Simulation summary

Q: What does MACE-MPA-0+D3(BJ) (machine-learned potential) give for antifluorite Na₂S?
A: The average volume per atom is 23 Å³ per atom.
As measured, it has a volume of 23.39 Å³/atom (diffraction).

Q: What does PET-OMAD-S (machine-learned potential) give for TaWMo [Fmm2]?
A: The average volume per atom is 16 Å³ per atom.

Task: estimate the r2SCAN result for Pb2ZrTiO6 [P4mm].
Answer: average volume per atom 14 Å³ per atom

Task: estimate the MACE-MPA-0 (machine-learned potential) result for 2H-GaAs.
Answer: average volume per atom 24 Å³ per atom
Measurements on GaAs (F-43m) find a volume of 22.59 Å³/atom (diffraction).

Q: What does MACE-MPA-0 (machine-learned potential) give for cubic Fe [Fm3̄m, no. 225]?
A: The average volume per atom is 10 Å³ per atom.
Experiment gives it a volume of 11.58 Å³/atom (diffraction).

Task: estimate the optB86b-vdW result for tetragonal TlS [I4/mcm, no. 140].
Answer: average volume per atom 26 Å³ per atom
In experiments on it, the volume is 25.76 Å³/atom (diffraction).

Task: estimate the PBEsol result for orthorhombic Li₂Sr₂CTe [Pmn2₁, no. 31].
Answer: average volume per atom 22 Å³ per atom

Q: What does rev-vdW-DF2 give for monoclinic ordered Hf₀.₅Zr₀.₅S₂ [P2/m, no. 10]?
A: The average volume per atom is 22 Å³ per atom.

Q: What does PET-OMat-S (machine-learned potential) give for orthorhombic HfZrVTiO₈ [Cmm2, no. 35]?
A: The average volume per atom is 12 Å³ per atom.

Task: estimate the r2SCAN result for monoclinic Sn₂Si₂SO₇ [Cm, no. 8].
Answer: average volume per atom 13 Å³ per atom

Task: estimate the WC result for triclinic Li₃Ga₂AlSO₅ [P1, no. 1].
Answer: average volume per atom 10 Å³ per atom

Q: What does PBEsol give for orthorhombic Ta₂O₅ [Pmmn, no. 59]?
A: The average volume per atom is 14 Å³ per atom.
In experiments on Ta2O5 (Pmmm), the volume is 12.73 Å³/atom (diffraction).

Q: What does SCAN give for rock-salt PbSe [Fm3̄m, no. 225]?
A: The average volume per atom is 29 Å³ per atom.
As measured, it has a volume of 28.71 Å³/atom (diffraction).

Task: estimate the r2SCAN+D4 result for rhombohedral InSbSe₃ [R3m, no. 160].
Answer: average volume per atom 26 Å³ per atom

Q: What does optB88-vdW give for hexagonal Zr₃Cu₄Pb₂ [P6̄2m, no. 189]?
A: The average volume per atom is 19 Å³ per atom.

Task: estimate the PBE result for RhPt [R-3m].
Answer: average volume per atom 15 Å³ per atom

Q: What does Stillinger-Weber (force field) give for tetragonal ordered Cd₀.₂Hg₀.₈Te [I4̄m2, no. 119]?
A: The average volume per atom is 34 Å³ per atom.

Q: What does LDA give for hexagonal Ta₂N [P3̄1m, no. 162]?
A: The average volume per atom is 13 Å³ per atom.

Task: estimate the r2SCAN+D3(BJ) result for triclinic In₆Ga₆As₂PSb₉ [P1, no. 1].
Answer: average volume per atom 29 Å³ per atom

Q: What does r2SCAN give for cubic ordered AlAs₀.₇₅P₀.₂₅ [P4̄3m, no. 215]?
A: The average volume per atom is 22 Å³ per atom.

Q: What does MACE-MPA-0+D3(BJ) (machine-learned potential) give for SiGeO4 [I41md]?
A: The average volume per atom is 9 Å³ per atom.

Q: What does PBE give for orthorhombic ordered Hf₀.₂₅Zr₀.₂₅Ti₀.₅O₂ [Pmmm, no. 47]?
A: The average volume per atom is 12 Å³ per atom.

Q: What does GFN1-xTB (tight binding) give for WZ AlAs?
A: The average volume per atom is 22 Å³ per atom.
When AlAs (F-43m) is measured, the volume is 22.67 Å³/atom (diffraction).

Task: estimate the PBE result for hexagonal ordered In₀.₅Al₀.₂₅Ga₀.₂₅Sn₂P [P6̄m2, no. 187].
Answer: average volume per atom 25 Å³ per atom